Calculated properties

- (010)-oriented orthorhombic WOS$_{2}$ surface (Pmn2$_{1}$): band alignment in G0W0 (on r2SCAN's bands) IP (G0W0, most stable surface) 8.00 eV, E$_{vac}$ − E$_{CBM}$ (G_0W_0) 6.45 eV
- ZnInAlSe4 (I-4), (001) surface: band alignment in G0W0 (on r2SCAN's bands) IP (G0W0, most stable surface) 6.91 eV, E$_{vac}$ − E$_{CBM}$ (G_0W_0) 4.08 eV
- (100)-oriented defect chalcopyrite ZnIn$_{2}$Se$_{4}$ surface: band alignment in G0W0 (on r2SCAN's bands) IP (G0W0, most stable surface) 7.45 eV, E$_{vac}$ − E$_{CBM}$ (G_0W_0) 5.23 eV
- NbOCl2F (Cmc21), (100) surface: band alignment in G0W0 (on r2SCAN's bands) IP (G0W0, most stable surface) 9.65 eV, E$_{vac}$ − E$_{CBM}$ (G_0W_0) 5.89 eV
- (001)-oriented monoclinic NbMoO$_{5}$Cl surface (P2$_{1}$/m): band alignment in G0W0 (on r2SCAN's bands) IP (G0W0, most stable surface) 9.67 eV, E$_{vac}$ − E$_{CBM}$ (G_0W_0) 6.03 eV
- (100)-oriented monoclinic ZnW$_{2}$S$_{7}$ surface (C2): band alignment in G0W0 (on r2SCAN's bands) IP (G0W0, most stable surface) 7.31 eV, E$_{vac}$ − E$_{CBM}$ (G_0W_0) 5.20 eV
- (10$\bar{1}$1)-oriented trigonal BaV$_{2}$O$_{6}$ surface (P$\bar{3}$1m): band alignment in G0W0 (on r2SCAN's bands) IP (G0W0, most stable surface) 7.62 eV, E$_{vac}$ − E$_{CBM}$ (G_0W_0) 4.75 eV
- (100)-oriented monoclinic TlSbO$_{2}$ surface (C2/m): band alignment in G0W0 (on r2SCAN's bands) IP (G0W0, most stable surface) 5.68 eV, E$_{vac}$ − E$_{CBM}$ (G_0W_0) 2.57 eV
- (0001)-oriented trigonal ZnInIO$_{6}$ surface (P312): band alignment in G0W0 (on r2SCAN's bands) IP (G0W0, most stable surface) 9.81 eV, E$_{vac}$ − E$_{CBM}$ (G_0W_0) 6.99 eV
- (111)-oriented double perovskite LiBa$_{2}$ReO$_{6}$ surface: band alignment in G0W0 (on r2SCAN's bands) IP (G0W0, most stable surface) 5.69 eV, E$_{vac}$ − E$_{CBM}$ (G_0W_0) 2.04 eV
- (001)-oriented tetragonal ZrNF surface (P4/nmm): band alignment in G0W0 (on r2SCAN's bands) IP (G0W0, most stable surface) 8.67 eV, E$_{vac}$ − E$_{CBM}$ (G_0W_0) 5.71 eV
- SnI2 (R-3m), (0001) surface: band alignment in G0W0 (on r2SCAN's bands) IP (G0W0, most stable surface) 6.65 eV, E$_{vac}$ − E$_{CBM}$ (G_0W_0) 3.87 eV; vs observed: SnI2 (C2/m): ionisation energy = 5.64 eV (film, UPS)